DFT results

compound; space group; case; theory; result; expt.
rutile-type ZrO2; P42/mnm; -; DFT (r2SCAN); mean atomic volume 12.9 Å3/atom; ZrO2 (P21/c): volume 11.70 Å³/atom (diffraction)
CdZn3Ge2O8; R-3m; -; DFT-PBEsol; "harmonic mean of the directional hole effective masses 1.271 mₑ; G_Hill 57.27 GPa; VRH-averaged elastic modulus E 155.1 GPa; second-order elastic constant C11 263.2 GPa; second-order elastic constant C12 137.7 GPa"; -
BiSb3SeTe5; Cm; -; r²SCAN+D3(BJ); mean atomic volume 32.5 Å3/atom; -
SnMg2GeAs4; I-4; -; PET-MAD-S 1.6 (machine-learned potential); bulk modulus 54 GPa; -
CdLi2SiSeTe3; Cm; -; DFT-PBEsol; mean atomic volume 27.9 Å3/atom; -
Ti2Tl; I4/mmm; -; DFT-PBEsol; "density of states within about 0.2 eV of the Fermi energy 0.841 states/eV per atom; Fermi-surface average of v_F 2.824 10⁵ m/s"; -
Ag2La2O5; C2/m; -4.5% equibiaxial strain in (100); DFT (r2SCAN); "cell parameter a 13.34 angstrom; lattice parameter b 4.060 angstrom; c-axis length 4.994 angstrom; theoretical density 7.323 g/cc; average nearest-neighbour interatomic distance 2.141 angstrom; smallest first-neighbour distance of lanthanum 2.381 angstrom"; -
V2Ir3; Immm; at 12 GPa; DFT (r2SCAN); calculated VBM–CBM gap 0.00 eV; -